Simulation summary

AlBP2 (#51); rev-vdW-DF2; density: 2.151 g/cm^3; mean nearest-neighbour (NN) spacing: 1.970 angstrom; lattice parameter along the a axis: 6.956 angstrom; unit cell dimension b: 3.477 angstrom; length of lattice vector c: 6.369 angstrom; mean first-shell distance at the P site: 1.913 angstrom
ZrWN2 (R-3m); PBEsol; density: 11.69 g/cm^3; mean nearest-neighbour (NN) spacing: 2.192 angstrom; lattice parameter along the a axis: 3.147 angstrom; length of lattice vector c: 15.05 angstrom; average nearest-neighbor distance at the 6-coordinate W site: 2.176 angstrom
NaCl-type tin selenide, biaxially strained by +1% in the (001) plane; PBEsol; density: 6.144 g/cm^3; mean nearest-neighbour (NN) spacing: 2.967 angstrom; shortest Sn nearest-neighbour distance: 2.967 angstrom; largest Sn–ligand distance in the first coordination shell: 3.001 angstrom; lattice strain perpendicular to the (001) planes: -0.143 %; vs measured: unstrained SnSe (orthorhombic distorted rock salt, Pnma): density = 6.18 g/cm³ (300 K)
Ge2S3Se (P3m1); PBE+D3(BJ); density: 4.434 g/cm^3; mean nearest-neighbour (NN) spacing: 2.446 angstrom; lattice parameter along the a axis: 3.455 angstrom; length of lattice vector c: 23.22 angstrom; average nearest-neighbor distance at the 6-coordinate Ge site: 2.455 angstrom
rock-salt lithium hydride; PBEsol; density: 0.842 g/cm^3; mean nearest-neighbour (NN) spacing: 1.987 angstrom; lattice parameter along the a axis: 3.973 angstrom; average nearest-neighbor distance at the 6-coordinate Li site: 1.987 angstrom; vs measured: density = 0.78 g/cm³ (relative density), a = 4.075 Å (rock-salt)
ordered PbGe0.5Sn0.5 (#156); PBEsol; density: 7.736 g/cm^3; mean nearest-neighbour (NN) spacing: 2.761 angstrom; lattice parameter along the a axis: 3.997 angstrom; length of lattice vector c: 9.399 angstrom; average nearest-neighbor distance at the 4-coordinate Pb site: 3.207 angstrom
ordered V3Ge0.5Si0.5 (#200), uniaxially strained by -1% along [001]; PBE; density: 6.387 g/cm^3; mean nearest-neighbour (NN) spacing: 2.385 angstrom; shortest V nearest-neighbour distance: 2.282 angstrom; largest V–ligand distance in the first coordination shell: 2.907 angstrom; mean strain normal to the load axis: 0.341 %
zinc-blende ZnS, biaxially strained by +1.2% in the (001) plane; PBE; density: 3.970 g/cm^3; mean nearest-neighbour (NN) spacing: 2.366 angstrom; shortest Zn nearest-neighbour distance: 2.366 angstrom; largest Zn–ligand distance in the first coordination shell: 2.366 angstrom; lattice strain perpendicular to the (001) planes: -1.394 %; vs measured: unstrained ZnS (α, cubic, F-43m): density = 4.09 g/cm³ (293 K)
ordered Sn0.5Ge0.5Te (#166); PBE; density: 6.229 g/cm^3; mean nearest-neighbour (NN) spacing: 3.063 angstrom; lattice parameter along the a axis: 4.376 angstrom; length of lattice vector c: 21.53 angstrom; average nearest-neighbor distance at the 6-coordinate Te site: 3.101 angstrom
fluorite-type silica; LDA; density: 4.323 g/cm^3; mean nearest-neighbour (NN) spacing: 1.957 angstrom; lattice parameter along the a axis: 4.519 angstrom; minimum Si–neighbor distance d_min: 1.957 angstrom; vs measured: SiO2 (amorphous, fused quartz): density = 2200 kg/m³ (298 K)
α-PbO2-type tin dioxide; PBEsol; density: 6.992 g/cm^3; mean nearest-neighbour (NN) spacing: 2.041 angstrom; lattice parameter along the a axis: 4.743 angstrom; unit cell dimension b: 5.751 angstrom; length of lattice vector c: 5.248 angstrom; average nearest-neighbor distance at the 7-coordinate Sn site: 2.242 angstrom; vs measured: a = 4.714, b = 5.727, c = 5.214 Å (powder, X-ray diffraction, on the paper's own axes); SnO2 (tetragonal, P42/mnm): density = 7 g/cm³
YIn2AlN4 (P2/m); LDA; density: 7.059 g/cm^3; mean nearest-neighbour (NN) spacing: 2.191 angstrom; lattice parameter along the a axis: 5.520 angstrom; unit cell dimension b: 3.261 angstrom; length of lattice vector c: 5.564 angstrom; conventional unit-cell parameter β: 109.4 deg
CuInSi2O6 (#15); PBEsol; density: 3.824 g/cm^3; mean nearest-neighbour (NN) spacing: 1.687 angstrom; lattice parameter along the a axis: 11.01 angstrom; unit cell dimension b: 11.29 angstrom; length of lattice vector c: 5.227 angstrom; conventional unit-cell parameter β: 118.0 deg
lanthanum arsenate (#36); PBE; density: 5.950 g/cm^3; mean nearest-neighbour (NN) spacing: 1.910 angstrom; lattice parameter along the a axis: 3.815 angstrom; unit cell dimension b: 13.64 angstrom; length of lattice vector c: 5.962 angstrom; average nearest-neighbor distance at the 6-coordinate As site: 1.964 angstrom
ordered In0.625Ga0.375Te (#156); r²SCAN+D3(BJ); density: 5.542 g/cm^3; mean nearest-neighbour (NN) spacing: 2.716 angstrom; lattice parameter along the a axis: 4.220 angstrom; length of lattice vector c: 35.05 angstrom; average nearest-neighbor distance at the 3-coordinate Te site: 2.783 angstrom
Cs4TlVP4 (I222); LDA; density: 4.679 g/cm^3; mean nearest-neighbour (NN) spacing: 2.725 angstrom; lattice parameter along the a axis: 6.173 angstrom; unit cell dimension b: 7.560 angstrom; length of lattice vector c: 13.85 angstrom; average nearest-neighbor distance at the 4-coordinate Tl site: 2.584 angstrom
ZrNbB4 (#191); r2SCAN; density: 6.471 g/cm^3; mean nearest-neighbour (NN) spacing: 2.037 angstrom; lattice parameter along the a axis: 3.132 angstrom; length of lattice vector c: 6.866 angstrom; average nearest-neighbor distance at the 12-coordinate Zr site: 2.533 angstrom
CdIn4As4S (R3m); r2SCAN; density: 5.363 g/cm^3; mean nearest-neighbour (NN) spacing: 2.602 angstrom; lattice parameter along the a axis: 4.296 angstrom; length of lattice vector c: 52.49 angstrom; average nearest-neighbor distance at the 4-coordinate In site: 2.628 angstrom
titanium orthosilicate (#109); PBEsol; density: 4.258 g/cm^3; mean nearest-neighbour (NN) spacing: 1.792 angstrom; lattice parameter along the a axis: 6.179 angstrom; length of lattice vector c: 5.717 angstrom; average nearest-neighbor distance at the 6-coordinate Ti site: 1.940 angstrom
willemite-II silicon nitride, uniaxially strained by +1.6% along [001]; PBE; density: 3.395 g/cm^3; mean nearest-neighbour (NN) spacing: 1.757 angstrom; shortest Si nearest-neighbour distance: 1.756 angstrom; largest Si–ligand distance in the first coordination shell: 1.760 angstrom; mean strain normal to the load axis: -0.547 %; vs measured: unstrained Si3N4 (phase not stated): density = 3.187 g/cm³
WHfS4 (Cmmm); PBEsol; density: 6.801 g/cm^3; mean nearest-neighbour (NN) spacing: 2.400 angstrom; lattice parameter along the a axis: 8.395 angstrom; unit cell dimension b: 8.499 angstrom; length of lattice vector c: 3.357 angstrom; average nearest-neighbor distance at the 6-coordinate W site: 2.388 angstrom
Pd3RuGe2Si2 (#6); PBE; density: 8.418 g/cm^3; mean nearest-neighbour (NN) spacing: 2.472 angstrom; lattice parameter along the a axis: 5.769 angstrom; unit cell dimension b: 3.275 angstrom; length of lattice vector c: 6.493 angstrom; conventional unit-cell parameter β: 90.18 deg
Sr2HfSi2O8 (#100); PBE; density: 4.630 g/cm^3; mean nearest-neighbour (NN) spacing: 1.829 angstrom; lattice parameter along the a axis: 8.715 angstrom; length of lattice vector c: 5.080 angstrom; mean first-shell distance at the Hf site: 1.886 angstrom
NiFe (#166); PBE; density: 8.344 g/cm^3; mean nearest-neighbour (NN) spacing: 2.522 angstrom; lattice parameter along the a axis: 2.522 angstrom; length of lattice vector c: 12.41 angstrom; minimum Ni–neighbor distance d_min: 2.522 angstrom; vs measured: NiFe (tetrataenite, P4/mmm): density = 8.28 g/cm³